Simulation summary

FeCoGa2 in P4/mmm / DFT-r2SCAN / average volume per atom: 12.1 Å^3/atom
Sn₂Mn₆B in P-62m, #189 / DFT-r2SCAN / average volume per atom: 14.9 Å^3/atom
Sn₄AlCu₃Ir₂Hf₅ in Imm2, #44 / DFT-r2SCAN / average volume per atom: 19.9 Å^3/atom
Cu₃AsS₄ in R3m, #160 / DFT-r2SCAN / average volume per atom: 18.7 Å^3/atom [experiment: Cu3AsS4 (Pmn21): volume 18.27 Å³/atom (diffraction)]
Ti₄In₂Sc₃Mn₂N₈ in P-3m1, #164 / DFT-r2SCAN / average volume per atom: 11.8 Å^3/atom
Zr2Fe2GeSi in P-6 / DFT-r2SCAN / average volume per atom: 15.7 Å^3/atom
SnV₂Ti₂C₃ in P6₃/mmc, #194 / DFT-r2SCAN / average volume per atom: 11.8 Å^3/atom
SiTeS in P2₁/c, #14 / r²SCAN+D4 / average volume per atom: 30.0 Å^3/atom
Nb₅Si₃ in I4/mcm, #140 / DFT-r2SCAN / average volume per atom: 16.1 Å^3/atom [experiment: volume 15.91 Å³/atom (diffraction)]
La2SmO4I in P4/mmm / DFT-r2SCAN / average volume per atom: 20.3 Å^3/atom
half-Heusler ZrCoSb in F-43m / r²SCAN+rVV10 / average volume per atom: 18.4 Å^3/atom
W2N3 in P6322 / DFT-r2SCAN / average volume per atom: 10.8 Å^3/atom
K3Sr16Sm5Sb2S22 in Cm / r²SCAN+rVV10 / average volume per atom: 27.5 Å^3/atom
Zn₂AgTlSe₄ in I-42m, #121 / r²SCANh / average volume per atom: 25.7 Å^3/atom
orthorhombic GeS / DFT-r2SCAN / average volume per atom: 21.9 Å^3/atom [experiment: volume 20.48 Å³/atom (diffraction)]
Ti₂MnN₃ in P-3m1, #164 / DFT-r2SCAN / average volume per atom: 9.5 Å^3/atom
CsPbSi2O4Cl in P-3m1 / DFT-r2SCAN / average volume per atom: 24.7 Å^3/atom
Al₈P₆Te₃ in P3m1, #156 / DFT-r2SCAN / average volume per atom: 23.1 Å^3/atom
In₂SiO₅ in Pnnm, #58 / DFT-r2SCAN / average volume per atom: 14.3 Å^3/atom
Zn₁₂Sr₅TlO₁₈ in Pm, #6 / HSEsol / average volume per atom: 12.1 Å^3/atom
CrLi₂O₄ in R-3, #148 / r²SCAN+U / average volume per atom: 12.4 Å^3/atom [experiment: volume 12.68 Å³/atom (diffraction)]
Ni3Al2GeSe4 in P63/mmc / r²SCAN+rVV10 / average volume per atom: 19.4 Å^3/atom
Hf₂InLiS₆ in I4₁/amd, #141 / r²SCAN+rVV10 / average volume per atom: 21.9 Å^3/atom
Hf₂Au₃LiO₆ in C2/m, #12 / DFT-r2SCAN / average volume per atom: 13.9 Å^3/atom